{"formula": "AgO24Zn23", "sg": "C2/m, #12", "xc": "r²SCANh", "remark": "the magnetic order is undecided", "largest local moment [μ_B]": 0.45, "μ0M [T]": 0.02}
{"formula": "chrome carbide", "sg": "Fddd, #70", "xc": "r2SCAN meta-GGA", "largest local moment [μ_B]": 1.69, "μ0M [T]": 0.00, "modulus of the electron spin polarization P(EF) [%]": 0.00, "ferromagnetic stabilization energy relative to the lowest competing magnetic order [meV per magnetic atom]": -76}
{"formula": "GaO32Ti15", "sg": "Cm, #8", "xc": "r²SCAN+U", "remark": "the magnetic order is undecided", "largest local moment [μ_B]": 0.62, "μ0M [T]": 0.02, "ferromagnetic stabilization energy relative to the lowest competing magnetic order [meV per magnetic atom]": 0.0}
{"formula": "C14 Be2Fe", "xc": "r2SCAN meta-GGA", "largest local moment [μ_B]": 2.39, "μ0M [T]": 0.96, "modulus of the electron spin polarization P(EF) [%]": 1, "ferromagnetic stabilization energy relative to the lowest competing magnetic order [meV per magnetic atom]": 123, "expt.": "saturation moment per atom = 0.65 μB (magnetization)"}
{"formula": "Th5Y", "sg": "P-3m1, #164", "xc": "r2SCAN meta-GGA", "remark": "the magnetic order is undecided", "largest local moment [μ_B]": 0.07, "μ0M [T]": 0.00, "modulus of the electron spin polarization P(EF) [%]": 0.00, "ferromagnetic stabilization energy relative to the lowest competing magnetic order [meV per magnetic atom]": 2}
{"formula": "Ag8F48LaMn7", "sg": "P1, #1", "xc": "r²SCAN+U", "remark": "the magnetic order is undecided", "largest local moment [μ_B]": 2.47, "μ0M [T]": 0.17, "ferromagnetic stabilization energy relative to the lowest competing magnetic order [meV per magnetic atom]": -13}
{"formula": "AuSi7(P2O7)8", "sg": "P-1", "xc": "r2SCAN meta-GGA", "remark": "the magnetic order is undecided", "largest local moment [μ_B]": 0.39}
{"formula": "Co5Ir2Pd8", "sg": "P-1, #2", "xc": "r2SCAN meta-GGA", "largest local moment [μ_B]": 2.27, "μ0M [T]": 0.83, "modulus of the electron spin polarization P(EF) [%]": 44, "ferromagnetic stabilization energy relative to the lowest competing magnetic order [meV per magnetic atom]": 20}
{"formula": "Ca7CrO16Sr8", "sg": "P-1, #2", "xc": "r²SCAN0", "remark": "the magnetic order is undecided", "largest local moment [μ_B]": 3.29, "μ0M [T]": 0.10, "ferromagnetic stabilization energy relative to the lowest competing magnetic order [meV per magnetic atom]": 0.0}
{"formula": "Au2F12Ni", "sg": "R-3, #148", "xc": "r²SCAN+rVV10", "remark": "the magnetic order is undecided", "largest local moment [μ_B]": 1.68, "μ0M [T]": 0.13, "ferromagnetic stabilization energy relative to the lowest competing magnetic order [meV per magnetic atom]": 0.0}
{"formula": "HfO4Pa", "sg": "P2/c, #13", "xc": "r2SCAN meta-GGA", "largest local moment [μ_B]": 0.76, "μ0M [T]": 0.00, "ferromagnetic stabilization energy relative to the lowest competing magnetic order [meV per magnetic atom]": -9}
{"formula": "Ag2As2O7", "sg": "Fd-3m", "xc": "r2SCAN meta-GGA", "remark": "the magnetic order is undecided", "largest local moment [μ_B]": 0.34, "μ0M [T]": 0.00, "modulus of the electron spin polarization P(EF) [%]": 0.00}
{"formula": "BaGd7HfO16Sc7", "sg": "Cm, #8", "xc": "r2SCAN meta-GGA", "remark": "the magnetic order is undecided", "largest local moment [μ_B]": 6.87, "μ0M [T]": 0.14, "ferromagnetic stabilization energy relative to the lowest competing magnetic order [meV per magnetic atom]": -4}
{"formula": "orthorhombic YMO", "xc": "r²SCAN+U", "largest local moment [μ_B]": 3.35, "μ0M [T]": 0.82, "ferromagnetic stabilization energy relative to the lowest competing magnetic order [meV per magnetic atom]": 4, "expt.": "ordered moment = 3.89 μB (for Mn, the amplitude of a sinusoidal modulation, at 1.7 K, by neutron diffraction, on a polycrystal); YMnO3 (hexagonal, P63cm): saturation moment per atom = 0.04 μB (in a saturating field, average per Mn over oxygen-deficient strained film on Al2O3 with coexisting ferromagnetic and antiferromagnetic regions, SQUID magnetometry)"}
{"formula": "Li7O18Ru6", "sg": "C2/m, #12", "xc": "r2SCAN meta-GGA", "largest local moment [μ_B]": 1.44, "μ0M [T]": 0.00, "ferromagnetic stabilization energy relative to the lowest competing magnetic order [meV per magnetic atom]": -109}
{"formula": "Zr2Co3Al", "sg": "P4332", "xc": "r2SCAN meta-GGA", "largest local moment [μ_B]": 1.49, "μ0M [T]": 0.44, "modulus of the electron spin polarization P(EF) [%]": 2, "ferromagnetic stabilization energy relative to the lowest competing magnetic order [meV per magnetic atom]": 14}
{"formula": "Co8Ga3SiTa3Ti", "sg": "Pm-3m, #221", "xc": "r2SCAN meta-GGA", "largest local moment [μ_B]": 1.17, "μ0M [T]": 0.46, "modulus of the electron spin polarization P(EF) [%]": 100, "ferromagnetic stabilization energy relative to the lowest competing magnetic order [meV per magnetic atom]": 132}
{"formula": "Ag7O24V8", "sg": "P1, #1", "xc": "r2SCAN meta-GGA", "remark": "the magnetic order is undecided", "largest local moment [μ_B]": 0.31, "μ0M [T]": 0.02, "modulus of the electron spin polarization P(EF) [%]": 65, "ferromagnetic stabilization energy relative to the lowest competing magnetic order [meV per magnetic atom]": 0.3}
{"formula": "CoFe3Rh4", "sg": "Im-3m, #229", "xc": "r2SCAN meta-GGA", "largest local moment [μ_B]": 3.43, "μ0M [T]": 1.79, "modulus of the electron spin polarization P(EF) [%]": 73, "ferromagnetic stabilization energy relative to the lowest competing magnetic order [meV per magnetic atom]": 126}
{"formula": "Fe2RhRu", "sg": "Fm-3m, #225", "xc": "r2SCAN meta-GGA", "largest local moment [μ_B]": 3.40, "μ0M [T]": 1.96, "modulus of the electron spin polarization P(EF) [%]": 60, "ferromagnetic stabilization energy relative to the lowest competing magnetic order [meV per magnetic atom]": 27}
{"formula": "VGeSi", "sg": "P4/nmm", "xc": "r2SCAN meta-GGA", "largest local moment [μ_B]": 0.68, "μ0M [T]": 0.00, "modulus of the electron spin polarization P(EF) [%]": 0.00, "ferromagnetic stabilization energy relative to the lowest competing magnetic order [meV per magnetic atom]": -9}
{"formula": "AgF6Hf", "sg": "C2/m, #12", "xc": "r²SCAN+rVV10", "largest local moment [μ_B]": 0.64, "μ0M [T]": 0.00, "ferromagnetic stabilization energy relative to the lowest competing magnetic order [meV per magnetic atom]": -7}
{"formula": "trilayer nickelate La438", "xc": "r²SCAN+U", "largest local moment [μ_B]": 1.39, "μ0M [T]": 0.00, "ferromagnetic stabilization energy relative to the lowest competing magnetic order [meV per magnetic atom]": -64}
{"formula": "KNd2Co2Si2", "sg": "P4/nmm", "xc": "r²SCAN+rVV10", "remark": "4f moments left out", "largest local moment [μ_B]": 0.82, "μ0M [T]": 0.00, "modulus of the electron spin polarization P(EF) [%]": 0.00, "ferromagnetic stabilization energy relative to the lowest competing magnetic order [meV per magnetic atom]": -6}
{"formula": "AsLaORh", "sg": "P4/nmm, #129", "xc": "r2SCAN meta-GGA", "remark": "the magnetic order is undecided", "largest local moment [μ_B]": 0.24, "μ0M [T]": 0.05, "modulus of the electron spin polarization P(EF) [%]": 39, "ferromagnetic stabilization energy relative to the lowest competing magnetic order [meV per magnetic atom]": 0.0}
{"formula": "AgO4Rh2", "sg": "R-3m, #166", "xc": "r²SCAN+rVV10", "remark": "the magnetic order is undecided", "largest local moment [μ_B]": 0.22, "μ0M [T]": 0.00, "modulus of the electron spin polarization P(EF) [%]": 0.00, "ferromagnetic stabilization energy relative to the lowest competing magnetic order [meV per magnetic atom]": -2}
{"formula": "Fe13O30Ti7", "sg": "P1, #1", "xc": "r²SCAN+U", "largest local moment [μ_B]": 3.90, "μ0M [T]": 0.09, "ferromagnetic stabilization energy relative to the lowest competing magnetic order [meV per magnetic atom]": -85}
{"formula": "Ga3MnRu2", "sg": "C2, #5", "xc": "r2SCAN meta-GGA", "largest local moment [μ_B]": 3.74, "μ0M [T]": 0.00, "modulus of the electron spin polarization P(EF) [%]": 0.00, "ferromagnetic stabilization energy relative to the lowest competing magnetic order [meV per magnetic atom]": -26}
{"formula": "Ba3Ga12La5", "sg": "P-6m2, #187", "xc": "r²SCAN+rVV10", "largest local moment [μ_B]": 0.09, "μ0M [T]": 0.03, "modulus of the electron spin polarization P(EF) [%]": 2}
{"formula": "LiO4Rh2", "sg": "Pmn21, #31", "xc": "r2SCAN meta-GGA", "remark": "the magnetic order is undecided", "largest local moment [μ_B]": 0.26, "μ0M [T]": 0.14, "modulus of the electron spin polarization P(EF) [%]": 52, "ferromagnetic stabilization energy relative to the lowest competing magnetic order [meV per magnetic atom]": 3}
{"formula": "Al3FeO6", "sg": "R3, #146", "xc": "HSE06 hybrid DFT", "remark": "the magnetic order is undecided", "largest local moment [μ_B]": 3.98, "μ0M [T]": 0.00}
{"formula": "Al7Pa2Ta4", "sg": "R-3m, #166", "xc": "r2SCAN meta-GGA", "largest local moment [μ_B]": 0.84, "μ0M [T]": 0.12, "modulus of the electron spin polarization P(EF) [%]": 14, "ferromagnetic stabilization energy relative to the lowest competing magnetic order [meV per magnetic atom]": 7}